First-principles data

cubic copper chromite by rSCAN => maximum local spin moment 2.732 μ_B [lab value: CuCr2O4 (Fddd): ordered moment 2.61 μB (for Cr, 2 K, neutron powder diffraction)]
Mn2V4O13 in Fmmm, #69 by PBE+U => V/N 13.3 Å³ per atom
Pb2HfSnO6 in P4/mmm, #123 by PBE => V/N 14.1 Å³ per atom
Fe3CoB4 in C2221 by r2SCAN+rVV10 => calculated band gap Eg 0.00 eV
BiSbS3 in C2, #5, +3.6% biaxial strain in the (100) plane, other dimensions held by r²SCAN => me* 0.46 m_0
Hf5S8Se2 in P-3m1, #164 by PBE+D3(BJ) => me* 0.54 m_0
SiGe in Imm2, #44, -1.5% biaxial strain in the (001) plane, other dimensions held by GFN1-xTB (tight binding) => strain energy 6.052 meV/atom, mean in-plane stress (negative in compression) -2.772 GPa
TaPbCSn in Pmm2, #25, at 10 GPa by PBE => calculated band gap Eg 0.00 eV
SnSi5C6 in P3m1, #156 by PBE => calculated band gap Eg 0.74 eV
RuFeSe4 in P2/m by PBE => calculated direct band gap 0.922 eV
SrCaPt3O8 in R3m, #160, -2.4% uniaxial strain along [11-20] by HSE06@PBE => calculated band gap Eg 2.53 eV
Zn5S3Se2 in R3m, #160, -2.4% uniaxial strain along [1-100] by PBE+D3 => calculated direct band gap 1.872 eV